DFT results

Calculations on trigonal Al2MgO6Sn (space group P-3m1) with rev-vdW-DF2 (remark: doubtful: the gap is so narrow that the bands may be crossed or inverted) yield a computed smallest direct gap of 0.020 eV.

Calculations on tetragonal BaMnNiP2 (space group I-4m2) with PET-OMAD-S (machine-learned potential) yield an atomic volume of 18 A^3/atom.

Calculations on hexagonal ordered Hf0.125Ti0.875S (space group P-6m2) with r2SCAN meta-GGA yield a lattice constant a of 6.575 angstrom, a lattice constant c of 6.486 angstrom, a crystallographic density Dx of 5.266 g cm⁻³ and an average nearest-neighbor distance ⟨dNN⟩ of 2.485 angstrom.

With HSE06+D3(BJ), we obtain for tetragonal CdO4Sn3 (space group I4mm) a computed bandgap energy of 0.9 eV.

With r2SCAN meta-GGA, we obtain for monoclinic MgO8P2Sn (space group C2/m) (+1% biaxial (010) strain at constant perpendicular cell length) an average nearest-neighbor distance ⟨dNN⟩ of 1.605 angstrom, a shortest Mg–neighbor distance in the first coordination shell of 1.963 angstrom and a longest Mg bond length in the first coordination shell of 2.226 angstrom.

With PET-OMat-S (machine-learned potential), we obtain for tetragonal Cu2FeRh (space group P4/mmm) a G_VRH of 59.78 GPa, a Young's modulus E in the Hill approximation of 158.8 GPa, an elastic stiffness constant C11 of 193.9 GPa, an elastic stiffness constant C12 of 144.3 GPa, an elastic stiffness constant C13 of 126.7 GPa and an elastic stiffness constant C33 of 200.8 GPa.

With HLE17, we obtain for tetragonal As2Cd (space group I4122) ((100) plane strained biaxially by -0.8%) (remark: doubtful) a mh* (harmonic average over directions) of 0.288 m0. In the lab, unstrained As2Cd (I4122) shows a hole mass of 0.346 m_e (in the basal plane, cyclotron resonance).

Calculations on cubic HfLiNi4 (space group F-43m) with DFT-LDA yield an atomic volume of 12 A^3/atom.

Calculations on monoclinic AuF6GaNa2 (space group C2/m) ((100) plane strained biaxially by +0.5%) with PET-OMAD-S (machine-learned potential) yield an atomic volume of 15 A^3/atom.

With HSE06 hybrid DFT, we obtain for Ni2In3 (space group P-3m1) (+2.4% uniaxial strain along [0001], other dimensions held) an average DOS within approximately ±0.2 eV of the Fermi level of 0.259 states/eV per atom.

Calculations on Sr2RhZnN (space group P4/mmm) with MACE-MPA-0 (machine-learned potential) yield a formation enthalpy of -0.4 eV atom⁻¹.

Calculations on trigonal La3O9Sc2Y (space group P3m1) with DFT (PBEsol) yield a computed bandgap energy of 3.4 eV.

With r2SCAN+D3(BJ)+SOC, we obtain for orthorhombic C5H7I2N5 (space group Pnma) an atomic volume of 13 A^3/atom.

With PBEsol+SOC, we obtain for CaCrRh2 (space group P4/mmm) (at 12 GPa) an average DOS within approximately ±0.2 eV of the Fermi level of 0.801 states/eV per atom, a maximum local spin moment of 1.679 μB and a max. abs. orbital moment on a single atom of 0.025 μB.

Calculations on hexagonal Bi2InLa (space group P6/mmm) with r2SCAN meta-GGA yield a formation enthalpy of -0.7 eV atom⁻¹.

Calculations on cubic AgS8Sc5 (space group F-43m) ((111) plane strained biaxially by -1%) with HSE06 hybrid DFT yield a computed smallest direct gap of 2.400 eV, an elastic strain energy of 1.756 meV/atom and an average in-plane normal stress (+ tensile, − compressive) of -1.204 GPa.

With vdW-DF-C09, we obtain for monoclinic CdGeMg2S4 (space group Cm) ((001) plane strained biaxially by +2%) (remark: doubtful) an elastic strain energy of 7.524 meV/atom and an average in-plane normal stress (+ tensile, − compressive) of 3.104 GPa.

Calculations on rhombohedral S3Sb2 (space group R-3c) (at 1 GPa) with r2SCAN meta-GGA yield a mh* (harmonic average over directions) of 0.671 m0 and a median optical transition energy of 3.609 eV.

With HISS, we obtain for Ni3Te4 (space group R-3m) (at 15 GPa) an average DOS within approximately ±0.2 eV of the Fermi level of 0.461 states/eV per atom.

With r2SCAN meta-GGA, we obtain for trigonal AlBaF6Na (space group P312) (at 1.5 GPa) an atomic volume of 15 A^3/atom. As measured, AlBaF6Na (Pna21) at ambient pressure has a volume of 13.93 Å³/atom (diffraction).

With HSE06 hybrid DFT, we obtain for W4ReMo3Sn4 (space group Amm2) an atomic volume of 18 A^3/atom.

Calculations on monoclinic Co7Cr3 (space group C2/m) with DFT (PBEsol) yield an average DOS within approximately ±0.2 eV of the Fermi level of 1.319 states/eV per atom.

With optB88-vdW, we obtain for tetragonal In2Mg5Pd (space group I4/mmm) ((001) plane strained biaxially by +1%) (remark: doubtful) an average DOS within approximately ±0.2 eV of the Fermi level of 0.330 states/eV per atom.

With r2SCAN+D4+SOC, we obtain for C6Br6 (space group P21/c) (on the lattice of C6I6) (remark: doubtful) a mh* (harmonic average over directions) of 3.691 m0.